Ag2Te (P212121)
functional: r2SCAN
volume per atom: 23.3 Å³ per atom
experimental value: Ag2Te (P21/c): volume = 22.58 Å³/atom (295 K, diffraction)